Simulation summary

| compound | space group | functional | bulk modulus K [GPa] | observed |
|---|---|---|---|---|
| Co3 Re4 Ru1 | P-6m2, no. 187 | r2SCAN meta-GGA | 298 | - |
| Ga2 Se5 | P21212, no. 18 | r2SCAN+rVV10 | 29 | - |
| zircon-type LuVO4 | I41/amd, no. 141 | r2SCAN+U | 151 | bulk modulus = 147 GPa (powder, high-pressure X-ray diffraction in methanol-ethanol) |
| Al2 Mo1 O6 Sc1 | R-3m, no. 166 | r2SCAN+U | 213 | - |
| In1 O1 Ti3 | Pm-3m, no. 221 | r2SCAN meta-GGA | 138 | - |
| Si2BP | I-42d | r2SCAN meta-GGA | 126 | - |
| Cu1 Ge1 Os2 Ru3 V3 | R3m, no. 160 | r2SCAN meta-GGA | 280 | - |
| HgCdTe2 | P-4m2 | r2SCAN+rVV10 | 43 | - |
| O6 Sr2 Ti1 W1 | Fm-3m, no. 225 | r2SCAN meta-GGA | 194 | - |
| ordered Sn0.5Ge0.5Te | P2/m, no. 10 | r2SCAN meta-GGA | 19 | - |
| Al10 P7 Si2 | I-4m2, no. 119 | r2SCAN meta-GGA | 86 | - |
| La1 O4 Sr3 | Pm-3m, no. 221 | r2SCAN meta-GGA | 105 | - |
| Hf1 N5 Sc4 | I4/m, no. 87 | GGA-PBEsol | 228 | - |
| Co6 Ge6 Mg1 | P-62m, no. 189 | r2SCAN meta-GGA | 175 | - |
| pyrochlore Bi2Pt2O7 | - | r2SCAN meta-GGA | 199 | - |
| famatinite Cu3SbS4 | - | r2SCAN meta-GGA | 77 | - |
| Os2 P2 Th1 | P3221, no. 154 | r2SCAN meta-GGA | 201 | - |
| O7 Si2 Tl2 | C2/m, no. 12 | r2SCAN meta-GGA | 143 | - |
| Al6 Fe8 Os1 Si9 | P-1, no. 2 | r2SCAN meta-GGA | 188 | - |
| TiMoGeSi3 | P4mm | r2SCAN meta-GGA | 167 | - |
| K2 Np1 O4 | I4/mmm, no. 139 | r2SCAN+U | 65 | - |
| In1 K1 P2 | P21, no. 4 | r2SCAN+rVV10 | 33 | - |
| Cs1 Ga2 Sb1 Te2 | P-4m2, no. 115 | r2SCAN+rVV10 | 33 | - |
| Sn5S6 | C2/m | r2SCAN+rVV10 | 45 | - |
| Bi4 Nb2 O11 Sr1 Te1 | Pmc21, no. 26 | r2SCAN meta-GGA | 64 | - |
| NaSnN | P63mc | r2SCAN+rVV10 | 61 | - |
| Be1 Cu1 F4 | P21/c, no. 14 | r2SCAN+U+rVV10 | 47 | - |
| ordered Ta0.75Nb0.25C | Cmmm, no. 65 | r2SCAN meta-GGA | 333 | - |
| MAX-phase Ti2GaC | - | r2SCAN meta-GGA | 151 | - |
| N1 Pt1 V3 | Pm-3m, no. 221 | r2SCAN meta-GGA | 226 | - |
| Co5 Ge5 Li3 Sc1 Ti1 V3 | Cm, no. 8 | r2SCAN+rVV10 | 162 | - |
| Ca3LaO4 | I4132 | r2SCAN meta-GGA | 118 | - |